We ran DFT-r2SCAN on cubic Hg$_3$Te$_2$F$_2$ (space group I2$_1$3, #199) and found that its calculated band gap is 1.60 eV. We ran rev-vdW-DF2 on rhombohedral InGeTe (space group R$\bar{3}$m, #166) (lattice fixed to that of InSnTe) and found that its calculated band gap is 0.00 eV. We ran HSE12s on Sr2AlO3H (space group I4mm) (at 12 GPa) and found that its calculated band gap is 5.62 eV. We ran CAM-B3LYP on rhombohedral Sn$_2$AsPS$_6$ (space group R3, #146) and found that its calculated band gap is 4.46 eV. We ran evGW0@PBEsol on CsZnBiF6 (space group P312) and found that its calculated band gap is 7.76 eV. We ran DFT-HSE06 on trigonal NaHf$_2$N$_3$ (space group P$\bar{3}$m1, #164) (+0.5% (0001) biaxial strain) and found that its calculated band gap is 2.99 eV. When Sn2OFBr (space group Cmme) is calculated with rVV10 (remark: doubtful: the cell's symmetry or starting geometry may have kept it from a lower structure), the calculated band gap is 1.53 eV. When Si2CGe (space group I-42d) (-2.25% biaxial strain in the (001) plane) is calculated with DFT-PBEsol, the calculated band gap is 0.49 eV. We ran DFT-HSE06 on tetragonal Lu$_3$RhNi$_2$ (space group P4/mmm, #123) (lattice fixed to that of Sc$_3$RhNi$_2$) and found that its calculated band gap is 0.00 eV. When wurtzite zinc telluride (space group P6$_3$mc, #186) (+3.6% [11$\bar{2}$0]/[0001] shear strain) is calculated with DFT-HSE06, the calculated band gap is 2.22 eV. When ZnTe (P63mc) is measured, the band gap is 2.3 eV (nanostructure, micro-photoluminescence of single nanowires at room temperature). When monoclinic Cd$_4$Zn$_2$SeS$_3$Te$_2$ (space group C2, #5) is calculated with DFT-HSE06, the calculated band gap is 1.45 eV. We ran DD-r²SCANH on Bi4O7 (space group P-1) and found that its calculated band gap is 2.55 eV. As measured, it has a band gap of 1.89 eV (optical gap quoted from earlier work). When rhombohedral niobium phosphide (space group R3m, #160) (lattice fixed to that of ZrP) is calculated with rSCAN, the calculated band gap is 0.00 eV. As measured, unstrained NbP (non-centrosymmetric tetragonal, I41md) has a band gap of 0 eV (metallic, no gap). When orthorhombic BeCdO$_2$ (space group Pmn2$_1$, #31) is calculated with evGW0@r²SCAN, the calculated band gap is 2.90 eV. We ran HISS on Al5P3BiSb (space group R3m) (+5.4% shear strain between [1-100] and [0001]) (remark: doubtful) and found that its calculated band gap is 0.37 eV. We ran DFT-HSE06 on monoclinic Ba$_4$Cd$_2$BiAsSb$_2$ (space group Pm, #6) and found that its calculated band gap is 0.79 eV. When orthorhombic SiSSe (space group Ima2, #46) is calculated with HSE06+D3, the calculated band gap is 3.48 eV. When trigonal BaMnWO$_6$ (space group P312, #149) (under uniaxial strain of +1% in the [11$\bar{2}$0] direction) is calculated with HSEsol, the calculated band gap is 3.58 eV. When hexagonal CSi$_3$ (space group P$\bar{6}$m2, #187) is calculated with sX-LDA, the calculated band gap is 0.00 eV. We ran DFT-HSE06 on orthorhombic BaAgInGa$_2$ (space group Imm2, #44) and found that its calculated band gap is 0.00 eV. We ran DFT-HSE06 on SnS (space group Cmc21) and found that its calculated band gap is 1.08 eV. Measurements on SnS (orthorhombic, Pnma) find a band gap of 1.08 eV. We ran evGW0@r²SCAN on orthorhombic CaAu$_2$GeS$_4$ (space group I222, #23) and found that its calculated band gap is 2.45 eV. When Ca4AlGa3O10 (space group Fmm2) is calculated with DD-RSH-CAM, the calculated band gap is 6.19 eV. When tetragonal NaAg$_4$Cl$_5$ (space group I4/mmm, #139) is calculated with GFN1-xTB (tight binding), the calculated band gap is 2.11 eV.